First-principles data

[HSE] BaSrCa2Sb2O (space group I4mm), -1.2% biaxial strain in the (001) plane: volume = 28.8 Å^3/atom
[GGA-PBEsol] zinc germanate (Zn2GeO4) (space group Imma): volume = 10.5 Å^3/atom [expt.: Zn2GeO4 (R-3): volume 13.41 Å³/atom (diffraction)]
[r²SCAN] InSnSb2 (indium tin antimonide) (space group R-3m): volume = 28.6 Å^3/atom
[rVV10] TFE (C2F4) (space group P2_1/c), at 4 GPa: volume = 10.3 Å^3/atom
[r²SCAN] Hf-Ti-Al compound Hf2Ti2Al3 (space group P6/mmm): volume = 17.8 Å^3/atom
[r²SCAN] CuAgZnSiSTe3 (space group P1), +1.6% biaxial strain in the (001) plane: volume = 26.0 Å^3/atom
[HISS+SOC] Y2RuNi3 (space group R-3m): volume = 15.5 Å^3/atom
[r²SCAN] RuGe2 (ruthenium germanide) (space group C2/m): volume = 15.6 Å^3/atom
[HSE] Sn6Si3Ge (space group R3m), at 4.5 GPa: volume = 27.1 Å^3/atom
[DFT-LDA] LaAu2B2C (space group I4/mmm): volume = 14.0 Å^3/atom
[r²SCAN] Sc4Bi2AsTe (space group Cmmm): volume = 25.1 Å^3/atom
[optB86b-vdW+U] Sn6O (tin oxide) (space group P-31m): volume = 24.3 Å^3/atom
[rSCAN] strontium sulphide (SrS) (space group R3m): volume = 27.7 Å^3/atom [expt.: SrS (Fm-3m): volume 27.14 Å³/atom (diffraction)]
[GGA-PBEsol] B3N2P (space group Imm2), +3.6% biaxial strain in the (100) plane: volume = 8.1 Å^3/atom
[vdW-DF-C09] Mg-Zn-In compound Mg4Zn3In (space group P4/mmm): volume = 18.5 Å^3/atom
[HSE] Nb-Sn-Bi compound Nb6SnBi (space group Pm-3): volume = 18.7 Å^3/atom